{"formula": "cubic BaTiO3", "sg": "Pm-3m", "case": "-2.4% biaxial strain in the (001) plane, other dimensions held", "xc": "rigid-ion Morse (force field)", "E_strain [meV/atom]": 17.97, "average of the two in-plane principal stresses (tension taken as positive) [GPa]": -9.993}
{"formula": "cubic ordered Si₀.₃₇₅Ge₀.₆₂₅", "sg": "#215", "case": "biaxial ε_∥ = -1%, (001) plane", "xc": "DFT-PBE", "lowest optical-branch frequency at the BZ center (negative for an imaginary mode) [cm^-1]": 84.27}
{"formula": "gray antimony (Sb)", "case": "under uniaxial strain of +1% in the [11-20] direction, other dimensions fixed", "xc": "DFT-PBE", "remark": "doubtful", "mean density of states in a window of roughly ±0.2 eV centred on E_F [states/eV per atom]": 0.058}
{"formula": "hexagonal InTe", "sg": "#194", "case": "biaxial ε_∥ = -3.6%, (0001) plane", "xc": "PBEsol+D3(BJ)", "E_strain [meV/atom]": 19.94, "average of the two in-plane principal stresses (tension taken as positive) [GPa]": -2.834}
{"formula": "Ag", "xc": "SCC-DFTB (tight binding)", "mean density of states in a window of roughly ±0.2 eV centred on E_F [states/eV per atom]": 0.337, "Fermi-surface average of v_F [10⁵ m/s]": 11.67}
{"formula": "MgZnO2", "sg": "Cm", "case": "+1% biaxial strain in the (010) plane", "xc": "HSE06@PBE", "calculated E_g [eV]": 3.51, "expt.": "Mg0.5Zn0.5O (alloy): band gap = 4.5 eV (film)"}
{"formula": "AlVSe4", "sg": "I-4", "xc": "PET-OMAD-S+D3(BJ) (machine-learned potential)", "single-crystal elastic constant C44 [GPa]": 17.82, "Poisson's ratio (Hill)": 0.293, "polycrystalline longitudinal elastic wave velocity v_l [km s⁻¹]": 3.300, "transverse wave speed c_T in a polycrystalline solid [km s⁻¹]": 1.786, "Debye temperature derived from elastic moduli [K]": 207.8}
{"formula": "monoclinic CdMgO₆Zn₄", "sg": "#10", "xc": "DFT-r2SCAN", "unit-cell parameter a [Å]": 5.362, "lattice parameter b [Å]": 3.069, "lattice parameter c [Å]": 7.515, "density [g/cm^3]": 6.637, "average nearest-neighbor distance ⟨d_NN⟩ [Å]": 2.136, "angle between the a and c axes of the conventional cell [°]": 90.00}
{"formula": "NbSi3C2Ge2", "sg": "Amm2", "xc": "GFN1-xTB (tight binding)", "remark": "doubtful: it relaxed to a cell whose proportions differ from the given one's by over 8%", "compression modulus [GPa]": 108}
{"formula": "trigonal LaO₆Sc₂Y", "sg": "#164", "case": "biaxial ε_∥ = -0.5%, (0001) plane", "xc": "DFT-PBE", "calculated E_g^dir [eV]": 3.250}
{"formula": "FeSb2", "sg": "Pnnm", "xc": "DFT-PBEsol", "longest Sb bond length in the first coordination shell [Å]": 2.550}
{"formula": "SiSn", "sg": "Imm2", "case": "+2.4% biaxial strain in the (001) plane", "xc": "DFT-PBE", "longest Si bond length in the first coordination shell [Å]": 2.655, "lattice strain Δd/d_0 of the (001) planes [%]": -1.990}
{"formula": "hexagonal InS₃Sc", "sg": "#194", "xc": "DFT-PBEsol", "hole effective mass m_h* harmonically averaged over directions [m_e]": 0.260}
{"formula": "orthorhombic BiNaSe₂", "sg": "#74", "xc": "DFT-r2SCAN", "remark": "doubtful: it includes the strain energy of another functional's geometry", "total energy with respect to the R-3m-ordered phase [meV/atom]": 63.65}
{"formula": "TaSnS2Te2", "sg": "P-6m2", "xc": "PBE+D3(BJ)", "cell volume per atom [Å^3/atom]": 23.3}
{"formula": "cubic Cu₂Se", "sg": "#224", "xc": "revPBE", "remark": "doubtful", "G_VRH [GPa]": 2.53, "VRH Young's modulus [GPa]": 7.45, "single-crystal elastic constant C11 [GPa]": 45.61, "single-crystal elastic constant C12 [GPa]": 41.18, "single-crystal elastic constant C44 [GPa]": 2.77, "Poisson's ratio (Hill)": 0.471}
{"formula": "cubic perovskite F₃KMn", "sg": "#221", "case": "biaxial ε_∥ = +2%, (001) plane", "xc": "PET-OMat-S (machine-learned potential)", "cell volume per atom [Å^3/atom]": 15.9, "expt.": "unstrained F3KMn (Pm-3m): volume = 14.66 Å³/atom (190 K, diffraction)"}
{"formula": "1T-Se₂Ti", "case": "biaxial ε_∥ = -0.8%, (0001) plane", "xc": "rev-vdW-DF2", "lowest optical-branch frequency at the BZ center (negative for an imaginary mode) [cm^-1]": 138.5}
{"formula": "monoclinic Co₃NiSi₈", "sg": "#12", "case": "biaxial ε_∥ = -0.5%, (001) plane", "xc": "SevenNet-0 (machine-learned potential)", "E_strain [meV/atom]": 0.143, "average of the two in-plane principal stresses (tension taken as positive) [GPa]": -0.317}
{"formula": "monoclinic ordered Hf₀.₅Zr₀.₅N", "sg": "#12", "case": "+2.4% shear deformation between [100] and [010]", "xc": "DFT-PBE", "mean density of states in a window of roughly ±0.2 eV centred on E_F [states/eV per atom]": 0.253, "E_strain [meV/atom]": 2.806, "shear stress τ [GPa]": 3.155}
{"formula": "cubic Mg₂PdPt", "sg": "#225", "case": "under uniaxial strain of +1% in the [111] direction, other dimensions fixed", "xc": "DFT-PBE", "mean density of states in a window of roughly ±0.2 eV centred on E_F [states/eV per atom]": 0.373, "Fermi-surface average of v_F [10⁵ m/s]": 7.625, "E_strain [meV/atom]": 0.983, "uniaxial stress (tension positive) [GPa]": 1.928}
{"formula": "tetragonal AlTaW₄Zr₂", "sg": "#123", "xc": "MACE-MPA-0 (machine-learned potential)", "single-crystal elastic constant C44 [GPa]": 50.65, "Poisson's ratio (Hill)": 0.395, "polycrystalline longitudinal elastic wave velocity v_l [km s⁻¹]": 4.253, "transverse wave speed c_T in a polycrystalline solid [km s⁻¹]": 1.772, "Debye temperature derived from elastic moduli [K]": 229.4}
{"formula": "orthorhombic OPb", "sg": "#31", "xc": "rev-vdW-DF2", "remark": "without LO-TO splitting", "highest phonon wavenumber at q = 0 (without LO–TO splitting) [cm^-1]": 409}
{"formula": "CuPt-ordered In₀.₅Ga₀.₅Sb", "xc": "DFT-PBE", "cell volume per atom [Å^3/atom]": 33.3}